DFT results

TaSbSe5 [I4mm]
functional: MACE-MPA-0 (machine-learned potential)
volume: 47 Å^3/atom

TiCo2Al2 [I4/mmm]
functional: EAM (force field)
elastic stiffness c44: 55.04 GPa
Poisson's ratio (Voigt–Reuss–Hill average): 0.345
longitudinal wave velocity of the polycrystalline aggregate: 5.366 km s⁻¹
polycrystalline shear wave velocity: 2.611 km s⁻¹
elastic Debye temperature θ_D: 358.7 K

ordered Sc0.5In0.25Al0.25N [R-3m], uniaxial ε_[0001] = +2%, ε_⊥ = 0
functional: DFT (PBEsol)
remark: without LO-TO splitting
maximum zone-center phonon frequency (no LO-TO splitting): 658 cm^-1

YGa3O6 [R3]
functional: MACE-MPA-0 (machine-learned potential)
volume: 11 Å^3/atom

Hf2ZrTiO8 [I-42m]
functional: hybrid DFT (HSE06)
theoretical minimum direct band gap: 5.197 eV

ScPb2NbO6 [Pmm2], biaxial ε_∥ = -3%, (010) plane
functional: mBJ
remark: doubtful
m_e*: 1.08 m_0

TiN [Fm-3m], in the ZrN lattice
functional: PBE+D2
remark: without LO-TO splitting
maximum zone-center phonon frequency (no LO-TO splitting): 235 cm^-1

Ti2CO2 [I-4m2]
functional: DFT (PBE)
minimum optical phonon frequency ω_min at the Γ point (imaginary modes negative): 146.0 cm^-1

Al3As2Sb [I-4m2], uniaxially strained by -0.75% along [001]
functional: DFT (r2SCAN)
theoretical band gap: 1.5 eV

CO2 [P6322]
functional: DFT (PBEsol)
volume: 9 Å^3/atom
lab value: CO2 (Pa-3): volume 14.82 Å³/atom (150 K, diffraction)

antiferrodistortive SrTiO3, -3% (001) biaxial strain, out-of-plane dimension fixed
functional: MACE-MPA-0+D3(BJ) (machine-learned potential)
strain energy per atom: 28.62 meV atom⁻¹
⟨σ_∥⟩ (tension positive): -13.64 GPa

Ca2In2O5 [Ima2], biaxial ε_∥ = +0.5%, (001) plane
functional: DFT (PBE)
theoretical minimum direct band gap: 0.985 eV

NdGa [Cmcm]
functional: PET-OMat-S (machine-learned potential)
volume: 27 Å^3/atom
lab value: volume 26.04 Å³/atom (diffraction)

ordered AlAs0.5Sb0.5 [P3m1]
functional: r²SCAN+D4
volume: 26 Å^3/atom

LaCrGe2 [Cmcm]
functional: PET-OMat-S (machine-learned potential)
minimum optical phonon frequency ω_min at the Γ point (imaginary modes negative): 46.18 cm^-1

Ge2BiSbS5 [R3m], uniaxially strained by +4.5% along [1-100]
functional: rev-vdW-DF2
strain energy per atom: 8.043 meV atom⁻¹
uniaxial stress σ (positive in tension): 2.436 GPa